Calculated properties

Y3MnAl3SiGe [P-6], ferromagnetic (10-10) planes stacked antiferromagnetically
functional: HSE06
net moment: 0.00 μB/atom

SrMg2Ti2O7 [Cm], ordering with Cm symmetry, 50% of pairs unlike
functional: LDA
remark: doubtful: it includes the strain energy of another functional's geometry
energy of formation: -3.43 eV/atom

Ba2HfOS3 [Immm], +1% biaxial strain in the (001) plane, other dimensions held
functional: MN15-L
calculated smallest direct gap: 2.219 eV

In4CuO7 [C2/m], pressurized to 16 GPa
functional: PBEsol
calculated band gap: 0.00 eV

β-NiGa
functional: PET-OMat-S (machine-learned potential)
volume: 12.4 Å³/atom
observed: volume 12.02 Å³/atom (diffraction)

Pb3Zn2S2Te3 [Imm2]
functional: PBE0
calculated smallest direct gap: 1.632 eV

YScGa2N4 [R3m]
functional: HSE06
calculated band gap: 1.66 eV

LiCd2GaSe3S [P1]
functional: AM05
remark: doubtful: it includes the strain energy of another functional's geometry
energy relative to the Cm order with 67% unlike pairs: 22.14 meV/atom

manganese diboride (MnB2) [P6/mmm]
functional: WC
density of states within about 0.4 eV of the Fermi level: 0.272 states/eV per atom
largest spin moment on one atom: 2.175 μB
observed: ordered moment 2.6 μB (for Mn, 77 K)

C10H14N4O3 [P-1], pressurized to 2 GPa
functional: PBEsol+D3(BJ)
calculated smallest direct gap: 2.507 eV

Rb2PdS2 [Cmc2_1]
functional: PET-OMat-S (machine-learned potential)
remark: without LO-TO splitting
top optical phonon: 306 cm-1

Pb3CdSe4 [Amm2]
functional: r2SCAN
onset of strong absorption (10 per μm): 1.757 eV
reflectance at 589 nm: 46.86 %
refractive index at 589 nm: 4.870
refractive index at 193 nm: 1.025
extinction coefficient at 193 nm: 1.721